Computed values

Crystal & Symmetry & Case & Method & Remark & Result & expt. \\
\hline
Ta3SiC & Cmcm & - & GGA-PBEsol & - & density of states within about 0.2 eV of the Fermi level 0.415 states/eV per atom; shear modulus (Hill average) 133.0 GPa; Young's modulus (Hill average) 340.1 GPa; Poisson's ratio (Hill average) 0.278; longitudinal speed of sound in a polycrystal 5.591 km/s; transverse speed of sound in a polycrystal 3.100 km/s & - \\
Ru2NiAl3 & P4/mmm & -1.6% uniaxial strain along [001] & GGA-PBEsol & - & density of states within about 0.2 eV of the Fermi level 0.581 states/eV per atom; energy relative to the unstrained cell 2.904 meV/atom; uniaxial stress, positive in tension -4.188 GPa & - \\
Br$_4$OTe & I4/m, No. 87 & - & r²SCAN+rVV10 & - & volume 27 Å³ per atom & - \\
Al$_3$CoHf$_3$NiPd & P$\bar{6}$, No. 174 & - & PET-OMat-S (machine-learned potential) & without LO-TO splitting & highest zone-center phonon frequency 319 cm⁻¹ & - \\
Cs$_2$LiVI$_6$ (cesium lithium vanadium iodide) & P$\bar{3}$m1, No. 164 & uniaxially strained by +2% along [0001] & PBEsol+SOC & - & net magnetic moment 0.2 μB per atom & - \\
Ta$_3$HgN (tantalum mercury nitride) & Cmcm, No. 63 & - & MACE-MPA-0 (machine-learned potential) & - & shear modulus (Hill average) 60.43 GPa; Young's modulus (Hill average) 162.8 GPa; Poisson's ratio (Hill average) 0.347; longitudinal speed of sound in a polycrystal 4.000 km/s; transverse speed of sound in a polycrystal 1.935 km/s; elastic Debye temperature 259.2 K & - \\
Cs2AgSbCl6 double perovskite & Fm-3m & - & GGA-PBEsol & - & lowest optical phonon at the zone centre (negative if imaginary) 19.04 cm⁻¹; mean electronic relative permittivity 4.856; long-wavelength refractive index (mean over directions) 2.204; birefringence (extraordinary less ordinary index) 0.000 & - \\
Au-Ag-In compound Au$_3$AgIn$_2$ & P3m1, No. 156 & - & r2SCAN meta-GGA & doubtful: it includes the strain energy of another functional's geometry & formation energy 0.0 eV per atom & - \\
Pd$_3$Si (palladium silicide) & Pm$\bar{3}$m, No. 221 & - & GGA-PBEsol & without LO-TO splitting & highest zone-center phonon frequency 249 cm⁻¹ & - \\
Sn$_2$TiPtSe$_8$ (tin titanium platinum selenide) & P2/m, No. 10 & at 2 GPa & r²SCAN+rVV10 & - & volume 23 Å³ per atom & - \\
Mo$_3$VS$_8$ (molybdenum vanadium sulfide) & P$\bar{6}$m2, No. 187 & (0001)-plane biaxial strain: +0.75% & rev-vdW-DF2 & - & density of states within about 0.4 eV of the Fermi level 0.173 states/eV per atom; spin polarisation near the Fermi level -17.42 %; largest spin moment on one atom 0.668 μB; energy relative to the unstrained cell 1.487 meV/atom; mean in-plane stress, positive in tension 1.912 GPa & - \\
V2MnAl & P42/mmc & on the lattice of V2MoAl & GGA-PBEsol & - & reflectance at 589 nm 62.92 %; refractive index at 589 nm 2.963; extinction coefficient at 589 nm 4.032; refractive index at 193 nm 1.292; extinction coefficient at 193 nm 1.904 & - \\
Ir-Mg compound Ir$_3$Mg$_4$ & R$\bar{3}$m, No. 166 & - & PET-OMat-S (machine-learned potential) & doubtful: it relaxed to a cell whose proportions differ from the given one's by over 8% & formation energy -0.2 eV per atom & - \\
Ge7SSe5Te & R3m & - & GGA-PBEsol & doubtful: it relaxed to a cell whose proportions differ from the given one's by over 8% & volume 22 Å³ per atom & - \\
aluminum tetraoxycarbide & Cmc2$_1$, No. 36 & - & HSE06 hybrid DFT & - & volume 12 Å³ per atom & volume = 12.46 Å³/atom (diffraction) \\
chalcopyrite silver aluminium selenide & I$\bar{4}$2d, No. 122 & - & DFT-LDA & - & hole mass (harmonic mean over directions) 0.309 m_e & - \\